- BiO₅Ta (C2/c, No. 15): PET-OMat-S (machine-learned potential) volume 18 Å³ per atom
- Mo₆NbTa (P4/mmm, No. 123), +2% equibiaxial strain in (100): HSE06 volume 16 Å³ per atom
- c-BN, uniaxial [001] strain of +1.2%: PBEsol volume 6 Å³ per atom [experiment: unstrained BN (F-43m): volume 5.91 Å³/atom (diffraction)]
- MoP₄TaV₂ (Pmm2, No. 25): r²SCAN volume 14 Å³ per atom
- Au₂Ge₂LaZn (P3̄m1, No. 164): PBEsol volume 19 Å³ per atom
- AlGaInP₃ (Imm2, No. 44): LDA volume 21 Å³ per atom
- Ba₃LaO₄ (C2/m, No. 12): MACE-MPA-0 (machine-learned potential) volume 21 Å³ per atom
- CoF₆Sn (R3̄, No. 148): HSEsol volume 14 Å³ per atom [experiment: volume 13.65 Å³/atom (diffraction)]
- Cu₂InO₄Y (R3̄m, No. 166), m/n superlattice, m = 1, n = 1: PBEsol volume 14 Å³ per atom
- Cs4BeSb2 (R-3m): MACE-MPA-0 (machine-learned potential) volume 49 Å³ per atom
- Hg2Cd3S4Se (R3m), +2% biaxial strain in the (0001) plane: HSE06 volume 27 Å³ per atom
- NO₂ (P1̄, No. 2), at 2 GPa: SevenNet-l3i5+D3(BJ) (machine-learned potential) volume 12 Å³ per atom [experiment: NO2 (P21/c) at ambient pressure: volume 13.54 Å³/atom (228 K, diffraction)]
- BrH₃Si (Cmc2₁, No. 36), at 3 GPa: rVV10 volume 14 Å³ per atom
- Al₄GaN₂Sb₃ (I4̄m2, No. 119): LDA volume 19 Å³ per atom
- AsCaClSr (R3m, No. 160): PET-OMat-S (machine-learned potential) volume 30 Å³ per atom
- Mn₃Sn (Pm3̄m, No. 221): MS-PBEl (remark: not the ground state) volume 15 Å³ per atom [experiment: Mn3Sn (P63/mmc): volume 15.77 Å³/atom (diffraction)]
- Al₃As₂Sb (I4̄m2, No. 119): r²SCAN volume 25 Å³ per atom
- BAlAs2 (Pmm2), +3% biaxial strain in the (001) plane: PET-OMat-S+D3(BJ) (machine-learned potential) volume 18 Å³ per atom
- Ca₆O₂Se₃ (C2/m, No. 12), +1% equibiaxial strain in (001): r²SCAN volume 23 Å³ per atom
- Ba₂SSeTe₂ (P1, No. 1): r²SCAN volume 37 Å³ per atom
- BaRuAs (P4/nmm): HSEsol volume 28 Å³ per atom
- HfTiW₆ (Cmmm, No. 65): HSE06 volume 16 Å³ per atom
- AgO₆Sb₃ (P2/m, No. 10): MACE-MPA-0 (machine-learned potential) volume 16 Å³ per atom
- BP (P63/mmc): LDA volume 10 Å³ per atom [experiment: BP (F-43m): volume 11.77 Å³/atom (diffraction)]